With r2SCAN, we obtain for In4Al2PBi5 (P3m1) (lattice parameters set to In4Al2PSb5 values) an average distance from each atom to its closest neighbor of 2.702 Å and a Bi-site bond length averaged over the 4 nearest neighbours of 2.777 Å.
With r2SCAN, we obtain for ZnSc2SSe3 (P1) a hole effective mass (harmonic mean over directions) of 2.466 m_e and a highest Gamma-point phonon wavenumber of the calculated cell of 337.9 cm^-1.
Calculations on the potassium tantalum oxide KTaO3 (Pm-3m) (Pm-3m starting model) with PBEsol yield an a-axis lattice constant of 3.990 Å, a ρ_calc of 7.006 g/cc, an average distance from each atom to its closest neighbor of 2.160 Å and a shortest Ta nearest-neighbor distance of 1.995 Å. As measured, it has a = 3.989 Å (cubic perovskite) and a density of 7.013 g/cm³ (perovskite type, X-ray cell volume).
Calculations on the lutetium scandium boride Lu3ScB8 (P6/mmm) with PBEsol yield a V/N of 11 A^3/atom.
With PBEsol, we obtain for the lithium zinc arsenide LiZnAs (P63/mmc) a stiffness matrix element C13 of 17.76 GPa, a stiffness matrix element C33 of 32.13 GPa, a stiffness matrix element C44 of 14.36 GPa, a Poisson's ratio (Hill) of 0.284, a longitudinal wave velocity of the polycrystalline aggregate of 4.043 km s⁻¹ and a vt (polycrystal) of 2.221 km s⁻¹.
With PET-OMat-S (machine-learned potential), we obtain for the vanadium antimonide VSb4 (C2/c) a V/N of 27 A^3/atom.
With LDA, we obtain for As2SO (P-1) a B0 of 37 GPa.
With LDA, we obtain for L10 TiIr (remark: doubtful: it includes the strain energy of another functional's geometry) an E − E(Cmmm) of 19.02 meV/atom.
Calculations on ZnGa2STe2Se (P1) (under biaxial strain of -1.6% in the (100) plane) with rev-vdW-DF2 yield a V/N of 27 A^3/atom.
Calculations on PbSiP2 (I-42d) with HSE06 yield a calculated minimum direct band gap of 0.804 eV.
With r2SCAN+rVV10, we obtain for PbCdTe2 (P3m1) a calculated band-gap energy of 0.7 eV.
With HSE06, we obtain for NbPtCu4 intermetallic (F-43m) (remark: without LO-TO splitting) a highest optical phonon frequency at Γ of 372 cm^-1.
With WC, we obtain for ordered MgSe0.5Te0.5 (R-3m) a B0 of 53 GPa.
With PBEsol, we obtain for GdScO2 (R-3m) (remark: without LO-TO splitting) a highest optical phonon frequency at Γ of 620 cm^-1.
Calculations on V5Mo (P-3m1) (+1.2% biaxial strain in the (0001) plane) with PBEsol (remark: without LO-TO splitting) yield a highest optical phonon frequency at Γ of 287 cm^-1.
Calculations on Rb2SrMgBi2 intermetallic (P-4m2) (lattice parameters set to Cs2SrMgBi2 values) with r2SCAN yield a minimum optical phonon frequency ω_min at the Γ point (imaginary modes negative) of 41.17 cm^-1.